| Crystal | Space group | Case | Method | Remark | Result | experimental value |
|---|---|---|---|---|---|---|
| anatase (titania) | - | under biaxial strain of +2% in the (100) plane | DFT-PBEsol | - | lowest zone-centre optic mode frequency (negative when imaginary) 99.65 1/cm; isotropic average of the lattice thermal conductivity tensor at 300 K 7.550 W/mK; in-plane (⊥ c) lattice thermal conductivity at 300 K 9.077 W/mK; c-axis lattice thermal conductivity at 300 K 4.497 W/mK; isotropic average of the lattice thermal conductivity tensor at 300 K in the absence of isotopic disorder 7.568 W/mK | TiO2 (I41/amd): thermal conductivity 13.9 W/(m K) (film, 345 nm, in the basal plane, 295 K, beam-offset time-domain thermoreflectance), thermal conductivity 4.3 W/(m K) (film, 345 nm, along c, 295 K, time-domain thermoreflectance); TiO2 (anatase, I41/amd): thermal conductivity 5.7 W/(m K) (300 nm polycrystalline sputtered film, through-thickness, electrical conductivity below 3 S/m, pulsed light heating thermoreflectance) |
| AgGeInO4 | I-4, tetragonal | - | MS-PBEl | doubtful | hole eff. mass (directional harmonic avg.) 3.347 m_0 | - |
| Pb4Se4SnTe | R3m, rhombohedral | - | DFT (LDA) | - | K0 56 GPa | - |
| CaLa2Ru | P4/mmm | - | DFT-r2SCAN | - | theoretical density 5.354 g cm⁻³; average nearest-neighbor distance ⟨dNN⟩ 3.174 Å; cell length a 3.561 Å; cell parameter along the c axis 10.25 Å; mean La-site bond distance (CN = 9) 3.317 Å | - |